Calculated properties

Calculations on α-quartz SiO2 in P3221, no. 154 with DFT-PBEsol (remark: without LO-TO splitting) yield a top zone-centre optical mode of 1140 cm⁻¹. When SiO2 (P3221) is measured, the highest zone-centre phonon is 1157 cm⁻¹ (1.5 K, infrared reflectivity fit).
Calculations on InAl3N4 in P3m1 (at 8 GPa) with GW (G0W0 from PBE) yield a calculated minimum direct band gap of 2.720 eV.
Calculations on Cs2PtCl6 in Fm-3m, no. 225 (-0.75% axial strain in the [001] direction) with DFT-PBE yield a mean atomic volume of 32.9 Å³ per atom. Experiment gives unstrained Cs2PtCl6 (Fm-3m) a volume of 29.35 Å³/atom (diffraction).
With GW (G0W0 from PBE), we obtain for MgSiN2 in P3m1, no. 156 a calculated band gap of 2.98 eV. When MgSiN2 (Pna21) is measured, the band gap is 5.6 eV (X-ray emission and absorption).
Calculations on Y2HfSiO7 in Cm, no. 8 with MACE-MPA-0 (machine-learned potential) yield an incompressibility of 106 GPa.
With MACE-MPA-0 (machine-learned potential), we obtain for PbGe2Se3 in P-3m1 (+1.6% biaxial strain in the (0001) plane) a mean atomic volume of 25.3 Å³ per atom.
Calculations on ordered MoS1.5Se0.5 in R3m, no. 160 ((0001)-plane biaxial strain: -2%) with GFN1-xTB (tight binding) (remark: doubtful: it relaxed to a cell whose proportions differ from the given one's by over 8%) yield a calculated band gap of 1.03 eV. When MoS1.5Se0.5 (alloy, P63/mmc) is measured, the optical gap is 1.79 eV (1 layer, photoluminescence).
Calculations on LaSbTe4 in P-6m2, no. 187 with PBE+D3(BJ) yield a calculated band gap of 0.00 eV.
With DFT (LDA), we obtain for CaZrPd4Bi2 in R-3m, no. 166 a DOS near E_F (about ±0.2 eV) of 0.255 states/eV per atom.
Calculations on a two-dimensional (2D) nanosheet of WSSe with DFT-PBE yield an electron affinity (EA) of 3.62 eV.
Calculations on zinc-blende AlP in F-43m, no. 216 (under +2.25% shear between [110] and [001]) with DFT (r2SCAN) yield a total energy per atom referenced to zero strain of 2.170 meV atom⁻¹ and a shearing stress of 1.503 GPa.
With revPBE, we obtain for ordered MgS0.5Se0.5 in Pmn21, no. 31 a mean atomic volume of 26.2 Å³ per atom.
With rigid-ion Morse (force field), we obtain for ordered Mg0.6Zn0.4O in R-3m, no. 166 (-2% axial strain in the [1-100] direction) a mean atomic volume of 9.2 Å³ per atom.
Calculations on ordered PbS0.5Se0.5 in C2/m, no. 12 with DFT-PBEsol (remark: without LO-TO splitting) yield a top zone-centre optical mode of 203 cm⁻¹.
Calculations on NiFe in P4/nmm, no. 129 ((110)-plane biaxial strain: +2%) with WC yield a DOS near E_F (about ±0.2 eV) of 0.946 states/eV per atom, a mean carrier speed at the Fermi energy of 3.001 10⁵ m/s, a spin polarization P close to the Fermi level of -41.29 % and a maximum spin magnetic moment on a single atom of 2.541 μB. As measured, unstrained Fe0.5Ni0.5 (alloy, Fm-3m) has an ordered moment of 2.54 μB (single crystal, for Fe, 300 K, disordered, neutron scattering).
Calculations on a sheet of Sn2S3Se (+6% uniaxial strain along a shortest lattice vector, other dimensions held) with DFT-PBEsol yield a total energy per atom referenced to zero strain of 26.47 meV atom⁻¹ and a uniaxial stress as force per unit width (positive for tension) of 3.361 N/m.
Calculations on ordered Sn0.5Si0.5O2 in Cmmm, no. 65 with DFT-PBE yield a calculated minimum direct band gap of 2.413 eV.
With HSE06@PBE, we obtain for MgZn2O3 in Imm2 a calculated band gap of 3.14 eV. Experimentally, MgZn2O3 (alloy, P63mc) has a band gap of 3.99 eV (film, optical transmission).
Calculations on wurtzite CdTe in P63mc, no. 186 with revPBE+D3 yield an incompressibility of 39 GPa. As measured, CdTe (zincblende, F-43m) has a bulk modulus of 42 GPa (powder, high-pressure XRD).
With DFT-PBEsol, we obtain for TiPtSi in Pnma (+2% biaxial strain in the (010) plane) a total energy per atom referenced to zero strain of 11.19 meV atom⁻¹ and a mean in-plane stress σ_∥ (positive = tensile) of 5.920 GPa.
Calculations on ordered Ge0.5Si0.5O2 in Cmmm, no. 65 ((001)-plane biaxial strain: +1.6%) with DFT (LDA) yield a total energy per atom referenced to zero strain of 6.299 meV atom⁻¹ and a mean in-plane stress σ_∥ (positive = tensile) of 7.247 GPa.
With DFT (r2SCAN), we obtain for ordered AlP0.375As0.625 in Cm, no. 8 (Cm ordering, 50% unlike pairs) (remark: doubtful: it includes the strain energy of another functional's geometry) a heat of formation of -0.67 eV atom⁻¹.
Calculations on ordered Sn0.5Ge0.5 in C2/m, no. 12 with rSCAN yield a DOS near E_F (about ±0.2 eV) of 0.411 states/eV per atom.
Calculations on ferberite (FeWO4) in P2/c, no. 13 (FM ordering) with DFT-PBEsol yield a calculated band gap of 0.00 eV.